DFT results

| crystal | space group | theory | volume [Å^3/atom] | measured |
|---|---|---|---|---|
| Zr6ON | #155 | r2SCAN | 18 | - |
| Be3(AsO4)2·2H2O | #15 | r2SCAN | 10 | volume 9.80 Å³/atom (120 K, diffraction) |
| PtRu3Ti4 | #47 | r2SCAN | 15 | - |
| Eu2In | Pnma | r2SCAN | 34 | volume 35.63 Å³/atom (diffraction) |
| BaMnRuO6 | P312 | r2SCAN+U | 14 | - |
| SrYRh6B4 | Pmmm | r2SCAN | 13 | - |
| AlCaC | #166 | r2SCAN+rVV10 | 17 | - |
| Al4PdSr2Si3 | #115 | r2SCAN | 20 | - |
| Sc4CaSe5 | #12 | r2SCAN | 21 | - |
| KTlHgF6 | P312 | r2SCAN | 19 | - |
| In2Te3 | #164 | r2SCAN+rVV10 | 31 | In2Te3 (F-43m): volume 35.18 Å³/atom (diffraction) |
| Zr5Zn4 | P63/mcm | r2SCAN | 19 | - |
| PtIr3La8Te4 | #166 | r2SCAN+rVV10 | 30 | - |
| BaSr3Cu8B8O24 | #16 | r2SCAN+U | 13 | - |
| C8H10 | #14 | r2SCAN+rVV10 | 8 | volume 9.18 Å³/atom (160 K, diffraction) |
| Ra3MnNb2O9 | P-3m1 | r2SCAN+U | 15 | - |
| AlZn9Ag2 | #123 | r2SCAN | 15 | - |
| ZnFeO4B | #26 | r2SCAN+U | 10 | - |
| Ti3PtSr4O12 | #83 | r2SCAN | 12 | - |
| SnCrCuS4 | #74 | r2SCAN | 19 | - |
| ZrInAg3Te4 | #215 | r2SCAN+rVV10 | 34 | - |
| Hf2AuC | P63/mmc | r2SCAN | 16 | - |
| NaLiTl2Cl8 | I-4 | r2SCAN+rVV10 | 25 | - |
| SnTa2 | #139 | r2SCAN | 19 | - |
| PtRhCo6 | #123 | r2SCAN | 12 | - |
| Cu2La2O5 | #2 | r2SCAN+U | 13 | Cu2La2O5 (Pbam): volume 12.53 Å³/atom (diffraction) |
| Fe5Rh | P4/mmm | r2SCAN | 12 | - |
| Ti5B2P | #140 | r2SCAN | 13 | - |
| ZnPt9Zr2 | #123 | r2SCAN | 16 | - |
| Sr3GeSe4 | #31 | r2SCAN+rVV10 | 29 | - |
| Zr2SiP3 | #115 | r2SCAN | 17 | - |
| NbScS4 | #12 | r2SCAN+rVV10 | 21 | - |